LDA gives CuRb$_3$I$_2$ (space group Immm, orthorhombic) ((001)-plane biaxial strain: +1.5%) a mean atomic volume of 44.1 Å^3/atom.
LDA gives β-PtO$_2$ (space group Pnnm, orthorhombic) a mean atomic volume of 10.4 Å^3/atom.
PBEsol gives TlIrBe$_4$ (space group F$\bar{4}$3m, cubic) a mean atomic volume of 11.0 Å^3/atom.
r2SCAN gives Sc4O (space group Pm-3m) a mean atomic volume of 19.0 Å^3/atom.
BEEF-vdW gives Ni$_2$Pt$_7$ (space group P$\bar{3}$1m, trigonal) a mean atomic volume of 15.1 Å^3/atom.
optB88-vdW predicts that Ca2MgTe2S (space group Immm) has a mean atomic volume of 27.4 Å^3/atom.
MACE-MPA-0+D3(BJ) (machine-learned potential) gives TaScSrBaO$_6$ (space group Cm, monoclinic) a mean atomic volume of 13.7 Å^3/atom.
In experiments on unstrained PtGe2 (Pnnm), the volume is 17.39 Å³/atom (diffraction). HSE06 predicts that PtGe$_2$ (space group Pnnm, orthorhombic) (ε_[001] = +3.6%, uniaxial) has a mean atomic volume of 17.9 Å^3/atom.
r2SCAN+rVV10 predicts that ordered CaCu$_2$Se$_{0.5}$S$_{1.5}$ (space group Cm, monoclinic) has a mean atomic volume of 17.5 Å^3/atom.
In the lab, ZnO (P63mc) shows a volume of 11.90 Å³/atom (298 K, diffraction). CHGNet 0.3.0 (machine-learned potential) predicts that ZnO (space group F$\bar{4}$3m, cubic) has a mean atomic volume of 12.4 Å^3/atom.
r2SCAN predicts that Ti2AlC (space group R-3m) has a mean atomic volume of 13.9 Å^3/atom.
r2SCAN predicts that Co$_2$RuFeZr$_2$Sc$_2$ (space group I4mm, tetragonal) ((001)-plane biaxial strain: +2.4%) has a mean atomic volume of 16.4 Å^3/atom.
TM gives AlZr$_2$Hf (space group I4/mmm, tetragonal) a mean atomic volume of 20.6 Å^3/atom.
PET-OMat-S (machine-learned potential) predicts that Cr2IrAu5 (space group I4/mmm) has a mean atomic volume of 16.6 Å^3/atom.
MACE-MPA-0 (machine-learned potential) predicts that Sr$_4$OSe$_3$ (space group Pmmm, orthorhombic) has a mean atomic volume of 28.0 Å^3/atom.
HISS gives Zn$_2$HgSeTe$_2$ (space group Imm2, orthorhombic) (ε_[010] = +0.5%, uniaxial) a mean atomic volume of 28.5 Å^3/atom.
r2SCAN+rVV10 gives MgK$_2$GeSe$_2$S$_2$ (space group C2, monoclinic) a mean atomic volume of 24.9 Å^3/atom.
BEEF-vdW gives Zn3STe2 (space group Imm2) a mean atomic volume of 26.7 Å^3/atom.
MACE-MPA-0 (machine-learned potential) gives BiBa$_2$O$_6$ (space group Fm$\bar{3}$m, cubic) a mean atomic volume of 17.7 Å^3/atom.
HSE06 gives CdPdTi$_6$ (space group Pm$\bar{3}$, cubic) a mean atomic volume of 16.7 Å^3/atom.
PBEsol predicts that Pt3ZnGa2 (space group P4/mmm) has a mean atomic volume of 14.5 Å^3/atom.
MS-PBEl gives Ti$_6$Si$_2$P (space group P$\bar{6}$2m, hexagonal) a mean atomic volume of 15.4 Å^3/atom.
PBEsol gives PbNi$_2$Sc$_2$ (space group Immm, orthorhombic) a mean atomic volume of 17.2 Å^3/atom.
HSE06 gives Ni$_2$LaCaSi$_4$ (space group Amm2, orthorhombic) a mean atomic volume of 17.3 Å^3/atom.